2H-NbS<sub>2</sub> ([11-20] axis strained uniaxially by +2%) was studied in HISS, where its density of states within about 0.2 eV of the Fermi level equals 0.758 states/eV per atom.
Within r²SCAN, InP (strained +5.4% in shear between [001] and [110]) (remark: without LO-TO splitting) is found to have a highest zone-center phonon of 301 cm-1. In experiments on unstrained InP (zinc blende, F-43m), the highest zone-centre phonon is 305 cm⁻¹ (single crystal, 300 K, Raman scattering).
Within HISS+SOC, AlAsSiSe in P3m1 (+1% uniaxial strain along [11-20]) is found to have a computed smallest direct gap of 2.711 eV.
rhombohedral B<sub>4</sub>NP<sub>2</sub>As in R3m was studied in r2SCAN0, where its computed smallest direct gap equals 1.679 eV.
monoclinic CuSbTe in C2/c was studied in PBEsol, where its bulk modulus equals 42 GPa.
Within MACE-MPA-0 (machine-learned potential), MgCdZnO3 in P3m1 is found to have a formation energy of -1.79 eV/atom.
Within HSE06, cubic Ni<sub>2</sub>GeO<sub>4</sub> in Fd-3m (pressurized to 4 GPa) is found to have a lowest optical phonon at the zone centre (negative if imaginary) of 170.8 cm⁻¹.
Within DSH, monoclinic TiSnO<sub>3</sub> in P2<sub>1</sub>/m (under biaxial strain of +1.2% in the (010) plane) is found to have a computed smallest direct gap of 3.793 eV.
Within PBEsol, rhombohedral ordered Mg<sub>0.8</sub>Zn<sub>0.2</sub>S<sub>0.6</sub>Se<sub>0.4</sub> in R3m (under biaxial strain of +0.5% in the (0001) plane) is found to have a lowest optical phonon at the zone centre (negative if imaginary) of 34.76 cm⁻¹, a mean electronic relative permittivity of 4.835, a long-wavelength refractive index (mean over directions) of 2.199 and a birefringence (extraordinary less ordinary index) of -0.056.
trigonal SnInNaF<sub>6</sub> in P312 was studied in HSE06, where its computed band gap equals 4.01 eV.
Within bond-order (force field), Cd4SeTe3 in Pm (-0.5% biaxial strain in the (001) plane) is found to have an energy relative to the unstrained cell of 0.369 meV/atom and a mean in-plane stress, positive in tension of -0.361 GPa.
orthorhombic Ni<sub>6</sub>ZnTi in Cmmm was studied in HISS, where its density of states within about 0.2 eV of the Fermi level equals 0.376 states/eV per atom.